DFT results

At the HSE06 level, NaAgLu₂Te₄ (R3m) shows a computed bandgap of 1.4 eV.
At the r2SCAN+U level, Nd2NiRuO6 (P21/c) shows a volume per atom of 12 Å³ per atom.
At the r²SCAN level, CaCu5-type YNi₅ shows a volume per atom of 13 Å³ per atom. In the lab, YNi5 (P6/mmm) shows a volume of 13.65 Å³/atom (diffraction).
According to r2SCANh, copper zinc silicon sulfide (Cu₂ZnSiS₄) (Pc) (spin polarization neglected) has an E_f of -0.7 eV/atom.
At the r2SCAN+U+rVV10 level, LiV(OH)₆ (R3) shows an E_f of -1.5 eV/atom.
At the r2SCAN+rVV10 level, GdBi₃O₄Cl₄ (Pmm2) shows a volumetric mass density of 7.48 g/cm3, an energy above the convex hull of competing phases of -8 meV/atom and a cohesive energy of the solid of 4.38 eV/atom.
According to r²SCAN, CsRbPt (Pnma) has a volumetric mass density of 6.04 g/cm3, an energy above the convex hull of competing phases of 66 meV/atom and a cohesive energy of the solid of 2.45 eV/atom.
According to PBE+U, Co2O3 (R-3c) has a net magnetic moment μ of 0.0 μB/atom.
At the r²SCAN level, LiMnIO₆ (P312) shows a net magnetic moment μ of 0.0 μB/atom.
At the PBE level, YbMgSc₄O₈ (F-43m) shows a volumetric mass density of 4.64 g/cm3, an energy above the convex hull of competing phases of 18 meV/atom and a cohesive energy of the solid of 6.49 eV/atom.
According to r²SCAN, Sc₂RhSi₂ (P4/mbm) has a volume per atom of 17 Å³ per atom.
At the PBE level, O3-type potassium chromite shows a volumetric mass density of 4.17 g/cm3, an energy above the convex hull of competing phases of 26 meV/atom and a cohesive energy of the solid of 4.57 eV/atom.
At the PBE level, Heusler ScAu₂Al shows an E_f of -0.7 eV/atom.
According to r²SCAN, zinc sulfate (ZnSO₄) (I-4) has a volume per atom of 15 Å³ per atom. Experimentally, ZnSO4 (Pnma) has a volume of 11.55 Å³/atom (diffraction).
At the PBE level, ScCo₂RuB₂ (Cmmm) shows a volumetric mass density of 7.13 g/cm3, an energy above the convex hull of competing phases of 45 meV/atom, a cohesive energy of the solid of 6.08 eV/atom and a density of states at the Fermi level of 0.64 per eV per atom.
At the PBE level, hexagonal vanadium diboride shows a volumetric mass density of 5.12 g/cm3, an energy above the convex hull of competing phases of -73 meV/atom, a cohesive energy of the solid of 6.71 eV/atom and a density of states at the Fermi level of 0.42 per eV per atom. Measurements on it find a density of 5.1 g/cm³ (AlB2 type, X-ray density) and a cohesive energy of 438.2 kcal/mol (derived from formation enthalpy at 298 K).